| Formula | Space group | experimental value | Functional | Remark | Result |
|---|---|---|---|---|---|
| Na5Mn6Sb4As2 | I4/mmm | - | GGA-PBE | - | maximum on-site magnetic moment 3.58 Bohr magnetons; saturation magnetisation μ_0M_s 0.00 T; absolute spin polarisation at the Fermi level 0.0 %; min(E<sub>non</sub>-FM) − E<sub>FM</sub> -319 meV per magnetic atom |
| FeNi<sub>2</sub>NaO<sub>6</sub> | Cmcm | - | r²SCAN | - | maximum on-site magnetic moment 1.62 Bohr magnetons; saturation magnetisation μ_0M_s 0.10 T; absolute spin polarisation at the Fermi level 100 %; min(E<sub>non</sub>-FM) − E<sub>FM</sub> 41 meV per magnetic atom |
| RhMnP | Pnma | RhMnP (P-62m): saturation moment per atom 1.067 μB (single crystal, 2 K, SQUID magnetometry) | r²SCAN | - | maximum on-site magnetic moment 3.56 Bohr magnetons; saturation magnetisation μ_0M_s 0.97 T; absolute spin polarisation at the Fermi level 20 %; min(E<sub>non</sub>-FM) − E<sub>FM</sub> 42 meV per magnetic atom |
| FeMn<sub>3</sub>Lu<sub>2</sub> | R-3m | - | r²SCAN | - | maximum on-site magnetic moment 3.60 Bohr magnetons; saturation magnetisation μ_0M_s 0.00 T; absolute spin polarisation at the Fermi level 0.0 %; min(E<sub>non</sub>-FM) − E<sub>FM</sub> -145 meV per magnetic atom |
| RuFeSr<sub>2</sub>O<sub>6</sub> | Fm-3m | - | r2SCAN+U | - | maximum on-site magnetic moment 3.95 Bohr magnetons; saturation magnetisation μ_0M_s 0.00 T; min(E<sub>non</sub>-FM) − E<sub>FM</sub> -50.5 meV per magnetic atom |
| FeEu<sub>2</sub>O<sub>4</sub> | I4/mmm | - | r2SCAN+rVV10 | - | maximum on-site magnetic moment 6.34 Bohr magnetons; saturation magnetisation μ_0M_s 1.15 T; absolute spin polarisation at the Fermi level 89 %; min(E<sub>non</sub>-FM) − E<sub>FM</sub> -45 meV per magnetic atom |
| FeAgO<sub>2</sub> | I-4m2 | - | r2SCAN+U | - | maximum on-site magnetic moment 3.69 Bohr magnetons; saturation magnetisation μ_0M_s 0.00 T; min(E<sub>non</sub>-FM) − E<sub>FM</sub> -274.6 meV per magnetic atom |
| cubic perovskite NiTlF<sub>3</sub> | - | NiTlF3 (6H, P63/mmc): saturation moment per atom 0.084 μB (77 K) | r²SCAN | - | maximum on-site magnetic moment 1.70 Bohr magnetons; saturation magnetisation μ_0M_s 0.00 T; min(E<sub>non</sub>-FM) − E<sub>FM</sub> -95 meV per magnetic atom |
| CoFe<sub>2</sub> | Cmmm | CoFe2 (phase not stated): saturation magnetisation 2.43 T (298 K, saturation induction, approximate composition) | r²SCAN | - | maximum on-site magnetic moment 2.96 Bohr magnetons; saturation magnetisation μ_0M_s 2.46 T; absolute spin polarisation at the Fermi level 32 %; min(E<sub>non</sub>-FM) − E<sub>FM</sub> 173 meV per magnetic atom |
| NaLa2MnO6 | P21/c | - | GGA-PBE | - | maximum on-site magnetic moment 1.80 Bohr magnetons; saturation magnetisation μ_0M_s 0.18 T; absolute spin polarisation at the Fermi level 100 %; min(E<sub>non</sub>-FM) − E<sub>FM</sub> 9 meV per magnetic atom |
| Mn<sub>2</sub>Bi<sub>2</sub>Cs<sub>3</sub>O<sub>9</sub> | R32 | - | r2SCAN+U | - | maximum on-site magnetic moment 2.59 Bohr magnetons; saturation magnetisation μ_0M_s 0.00 T; min(E<sub>non</sub>-FM) − E<sub>FM</sub> -3 meV per magnetic atom |
| TcCoLi<sub>2</sub>O<sub>4</sub> | Cm | - | r2SCAN+U | - | maximum on-site magnetic moment 2.55 Bohr magnetons; saturation magnetisation μ_0M_s 0.00 T |
| YCeB<sub>8</sub> | Cmmm | - | r²SCAN | the magnetic order is undecided | maximum on-site magnetic moment 0.21 Bohr magnetons; saturation magnetisation μ_0M_s 0.00 T; absolute spin polarisation at the Fermi level 0.0 %; min(E<sub>non</sub>-FM) − E<sub>FM</sub> -1 meV per magnetic atom |
| Pt<sub>5</sub>Mn<sub>3</sub>Mg<sub>2</sub> | P4/m | - | r²SCAN | - | maximum on-site magnetic moment 4.06 Bohr magnetons; saturation magnetisation μ_0M_s 0.00 T; absolute spin polarisation at the Fermi level 0.0 %; min(E<sub>non</sub>-FM) − E<sub>FM</sub> -136.9 meV per magnetic atom |
| Ruddlesden–Popper FeSr<sub>2</sub>O<sub>3</sub>F | - | - | r2SCAN+U | - | maximum on-site magnetic moment 3.78 Bohr magnetons; saturation magnetisation μ_0M_s 0.00 T; min(E<sub>non</sub>-FM) − E<sub>FM</sub> -214 meV per magnetic atom |
| IrMg<sub>2</sub>Li<sub>3</sub>O<sub>6</sub> | C2/m | - | r²SCAN | - | maximum on-site magnetic moment 0.85 Bohr magnetons; saturation magnetisation μ_0M_s 0.00 T; min(E<sub>non</sub>-FM) − E<sub>FM</sub> -7 meV per magnetic atom |
| FeCsO<sub>2</sub> | P4<sub>1</sub>2<sub>1</sub>2 | FeCsO2 (Pbca): ordered moment 3.9 μB (for Fe, neutron powder diffraction) | PBE+U | - | maximum on-site magnetic moment 3.56 Bohr magnetons; saturation magnetisation μ_0M_s 0.00 T; min(E<sub>non</sub>-FM) − E<sub>FM</sub> -404 meV per magnetic atom |
| InAu<sub>2</sub>Eu | Cmcm | - | GGA-PBE | - | maximum on-site magnetic moment 6.73 Bohr magnetons; saturation magnetisation μ_0M_s 0.00 T; absolute spin polarisation at the Fermi level 0.0 %; min(E<sub>non</sub>-FM) − E<sub>FM</sub> -7 meV per magnetic atom |
| Rh<sub>5</sub>Cu<sub>4</sub>O<sub>10</sub> | C2/m | - | r²SCAN | - | maximum on-site magnetic moment 0.15 Bohr magnetons; saturation magnetisation μ_0M_s 0.04 T; absolute spin polarisation at the Fermi level 53 %; min(E<sub>non</sub>-FM) − E<sub>FM</sub> 9 meV per magnetic atom |
| Ir<sub>2</sub>FeMn | P4/mmm | - | r²SCAN | - | maximum on-site magnetic moment 3.59 Bohr magnetons; saturation magnetisation μ_0M_s 0.00 T; absolute spin polarisation at the Fermi level 0.0 %; min(E<sub>non</sub>-FM) − E<sub>FM</sub> -67 meV per magnetic atom |
| UBaS<sub>3</sub> | Pnma | - | r2SCAN+rVV10 | the magnetic order is undecided | maximum on-site magnetic moment 1.88 Bohr magnetons; saturation magnetisation μ_0M_s 0.17 T |
| Eu2Cu6P5 | I4/mmm | - | r²SCAN | - | maximum on-site magnetic moment 6.72 Bohr magnetons; saturation magnetisation μ_0M_s 0.80 T; absolute spin polarisation at the Fermi level 38 %; min(E<sub>non</sub>-FM) − E<sub>FM</sub> 1 meV per magnetic atom |
| V<sub>3</sub>Fe<sub>5</sub>O<sub>12</sub> | C2 | - | r2SCAN+U | - | maximum on-site magnetic moment 3.86 Bohr magnetons; saturation magnetisation μ_0M_s 0.16 T; min(E<sub>non</sub>-FM) − E<sub>FM</sub> -47.9 meV per magnetic atom |
| MoCrO<sub>3</sub> | R-3 | - | HSE | - | maximum on-site magnetic moment 2.40 Bohr magnetons; saturation magnetisation μ_0M_s 0.00 T |
| Os<sub>2</sub>GdB<sub>2</sub> | Fddd | - | GGA-PBE | - | maximum on-site magnetic moment 6.90 Bohr magnetons; saturation magnetisation μ_0M_s 1.09 T; absolute spin polarisation at the Fermi level 12 %; min(E<sub>non</sub>-FM) − E<sub>FM</sub> 1 meV per magnetic atom |
| Mn<sub>2</sub>F<sub>5</sub> | P-1 | - | GGA-PBE | - | maximum on-site magnetic moment 3.83 Bohr magnetons; saturation magnetisation μ_0M_s 0.00 T; min(E<sub>non</sub>-FM) − E<sub>FM</sub> -20 meV per magnetic atom |
| Mo<sub>3</sub>Fe<sub>2</sub>O<sub>8</sub> | Cm | Mo3Fe2O8 (P63mc): ordered moment 4.6 μB (for Fe, 4.2 K, neutron powder diffraction) | r2SCAN+U | - | maximum on-site magnetic moment 3.43 Bohr magnetons; saturation magnetisation μ_0M_s 0.00 T; min(E<sub>non</sub>-FM) − E<sub>FM</sub> -13 meV per magnetic atom |
| Mn3IrC | Pm-3m | - | r²SCAN | - | maximum on-site magnetic moment 2.84 Bohr magnetons; saturation magnetisation μ_0M_s 0.00 T; absolute spin polarisation at the Fermi level 0.0 %; min(E<sub>non</sub>-FM) − E<sub>FM</sub> -208.8 meV per magnetic atom |
| MnTcBr6 | P312 | - | r2SCAN+U+rVV10 | - | maximum on-site magnetic moment 4.50 Bohr magnetons; saturation magnetisation μ_0M_s 0.00 T; min(E<sub>non</sub>-FM) − E<sub>FM</sub> -20 meV per magnetic atom |
| Al<sub>2</sub>Fe<sub>2</sub>Ca<sub>4</sub>O<sub>11</sub> | C2 | - | r²SCAN | - | maximum on-site magnetic moment 2.87 Bohr magnetons; saturation magnetisation μ_0M_s 0.00 T; min(E<sub>non</sub>-FM) − E<sub>FM</sub> -7.4 meV per magnetic atom |
| PtI<sub>4</sub> | Fdd2 | - | r2SCAN+rVV10 | the magnetic order is undecided | maximum on-site magnetic moment 0.10 Bohr magnetons; saturation magnetisation μ_0M_s 0.03 T; absolute spin polarisation at the Fermi level 28 %; min(E<sub>non</sub>-FM) − E<sub>FM</sub> 2 meV per magnetic atom |
| CrCo<sub>2</sub>Si | I4/mmm | - | GGA-PBE | - | maximum on-site magnetic moment 1.85 Bohr magnetons; saturation magnetisation μ_0M_s 0.00 T; absolute spin polarisation at the Fermi level 0.0 %; min(E<sub>non</sub>-FM) − E<sub>FM</sub> -49.1 meV per magnetic atom |